Calculated properties

[GGA-PBEsol] Ag2Y2CaS5 [Cm]: volume = 22.0 Å³ per atom
[r2SCAN+rVV10] NbWCl6F2 [Imm2]: volume = 23.5 Å³ per atom
[r2SCAN+rVV10] PbHg2Ra2 [Immm]: volume = 36.4 Å³ per atom
[r²SCAN] CuPt2Li [P-3m1]: volume = 13.7 Å³ per atom
[HSE] BeNaAs [P4/nmm]: volume = 17.2 Å³ per atom [experimental value: BeNaAs (P63/mmc): volume 18.85 Å³/atom (diffraction)]
[r2SCAN+rVV10] PdRb3C2F [Amm2]: volume = 25.9 Å³ per atom
[optB86b-vdW] Ta2CSe2 [R-3m]: volume = 17.3 Å³ per atom
[r2SCAN+rVV10] InS [I4/mmm]: volume = 22.0 Å³ per atom [experimental value: InS (Pnnm): volume 23.29 Å³/atom (diffraction)]
[r²SCAN] CuNi3MgLa [R3m]: volume = 15.1 Å³ per atom
[r2SCAN+rVV10] Cd2RbSbBr2 [P-4m2]: volume = 35.4 Å³ per atom
[r²SCAN] VO2F [Pna2_1]: volume = 12.3 Å³ per atom
[r²SCAN] LiBiO2 [C2/c]: volume = 14.8 Å³ per atom [experimental value: LiBiO2 (Ibam): volume 14.51 Å³/atom (diffraction)]
[r2SCAN+rVV10] BiOCl [Pnma]: volume = 19.4 Å³ per atom [experimental value: BiOCl (P4/nmm): volume 18.52 Å³/atom (diffraction)]
[r2SCAN+rVV10] Li2CuAlAs2 [Ibam]: volume = 16.6 Å³ per atom
[r2SCAN+rVV10] Ac2CeO4F2 [P-3m1]: volume = 16.1 Å³ per atom
[r²SCAN] SrB3C3 [Pm-3n]: volume = 8.3 Å³ per atom
[r²SCAN] BaAlSnH [P3m1]: volume = 24.5 Å³ per atom
[r2SCAN+rVV10] BiBaRa [P4/nmm]: volume = 46.4 Å³ per atom
[r²SCAN] Ca3Ag3Sb2P [P-62m]: volume = 23.4 Å³ per atom
[r2SCAN+rVV10] InZnKCl4 [Pnma]: volume = 28.0 Å³ per atom
[r²SCAN] NiSi4P3 [Pmn2_1]: volume = 17.9 Å³ per atom
[r²SCAN] RhH [Fm-3m]: volume = 8.1 Å³ per atom
[HSE] CuPt-ordered InGaP2 [R3m]: volume = 23.0 Å³ per atom
[r2SCAN+rVV10] InTeBr [P3m1]: volume = 36.9 Å³ per atom [experimental value: InTeBr (P21/c): volume 34.31 Å³/atom (diffraction)]